Nd(OH)2Cl (P21/m) was studied in HSE06 (remark: 4f levels left out), where its theoretical band gap equals 6.46 eV. Within an optimally tuned hybrid (PBE-based), trigonal InAl₂P₃ (indium aluminum phosphide) (P3m1, No. 156) is found to have a tuned share of exact exchange at short range of 23.8 % and a spread of the Wannier function that it's tuned on of 3.29 Å². CoIr3 (Pm-3m) was studied in r2SCAN, where its density equals 19.49 g/cm³, its cohesive energy equals 6.48 eV/atom and its states at Fermi level equals 0.904 per eV per atom. orthorhombic CoCa₂AsN (Cmcm, No. 63) was studied in a learned potential, on a structure that the potential relaxed and DFT didn't, where its volume by a learned potential, on a structure that it relaxed and DFT didn't equals 18.99 Å³ per atom, its formation energy by a learned potential, on a structure that it relaxed and DFT didn't equals -0.737 eV per atom and its energy above rivals by a learned potential, on a structure that it relaxed and DFT didn't equals 167 meV per atom. Within r2SCAN, L21 AlZrNi₂ is found to have a density of 6.95 g/cm³, a cohesive energy of 5.25 eV/atom and a states at Fermi level of 0.78 per eV per atom. Within PBE, tetragonal Fe₂IrPt intermetallic (P4/mmm, No. 123) is found to have a magnetic moment of 0.00 μB/atom. orthorhombic LaCoSn intermetallic (Pnma, No. 62) was studied in PBE, where its magnetic moment equals 0.00 μB/atom. cubic RuCrSrBaO₆ (F-43m, No. 216) was studied in PBE, where its theoretical least direct gap equals 0.36 eV. KCuCoSe2 (Cccm) was studied in r2SCAN+rVV10, where its largest atomic moment equals 2.17 μB, its magnetisation equals 0.00 T and its lead of parallel spins over the best other order equals -97 meV per magnetic atom. tetragonal Li₂SrNb₂O₇ (lithium strontium niobium oxide) (I4/mmm, No. 139) was studied in r2SCAN, where its volume equals 11.8 Å³/atom. As measured, it has a volume of 11.76 Å³/atom (diffraction). monoclinic GaNaB₂O₅ (Cc, No. 9) was studied in r2SCAN, where its shear modulus equals 12 GPa and its Young's modulus equals 32 GPa. monoclinic CsBa₂NpO₆ (cesium barium neptunium oxide) (P2₁, No. 4) was studied in HSE06, where its theoretical band gap equals 3.13 eV. Within PBE, ZnIn2S4 (Cmc21) is found to have a volume of 21.9 Å³/atom. Experiment gives ZnIn2S4 (R3m) a volume of 22.65 Å³/atom (diffraction). Within r2SCAN+U+rVV10, trigonal FeRuCl₆ (iron ruthenium chloride) (P312, No. 149) is found to have a density of 3.39 g/cm³ and an energy above competing phases of 2 meV/atom. triclinic TiMg₄Si₃O₁₂ (P1, No. 1) was studied in HSE06, where its theoretical band gap equals 5.87 eV. Within HSE06, monoclinic RbNaHfTe₃ (rubidium sodium hafnium telluride) (C2/c, No. 15) is found to have a theoretical least direct gap of 1.80 eV. Within r2SCAN, a (112) slab of tetragonal NaCuTe (sodium copper telluride) (P4/nmm, No. 129) is found to have a surface energy of 0.27 J/m2. monoclinic MoNbLaKO₆ (C2/m, No. 12) was studied in HSE06, where its formation energy equals -2.66 eV/atom. Within r2SCAN+rVV10, monoclinic MnO(OH)·2H₂O (P2₁, No. 4) is found to have a largest atomic moment of 3.20 μB, a magnetisation of 0.00 T and a lead of parallel spins over the best other order of -65 meV per magnetic atom. monoclinic Al₃Na₄Si₃O₁₃ (C2, No. 5) was studied in r2SCAN, where its volume equals 14.4 Å³/atom. tetragonal SrSnS₂ (strontium tin sulfide) (P4₁2₁2, No. 92) was studied in HSE06, on r2SCAN+rVV10's cells, where its change in the HSE06 band gap for 1% of stretch in the plane equals 48 meV. Within r2SCAN+U, orthorhombic WICl₂ (Fdd2, No. 43) (remark: the magnetic order is undecided) is found to have a largest atomic moment of 1.96 μB, a magnetisation of 0.00 T and a lead of parallel spins over the best other order of 0.0 meV per magnetic atom. Within PBE, α-BiBO is found to have a density of 4.51 g/cm³, an energy above competing phases of -3 meV/atom and a cohesive energy of 6.15 eV/atom. Experiment gives it a density of 4.9 g/cm³. trigonal Cs₂NaCrI₆ (cesium sodium chromium iodide) (P-3m1, No. 164) was studied in r2SCAN+rVV10, where its magnetic moment equals 0.00 μB/atom.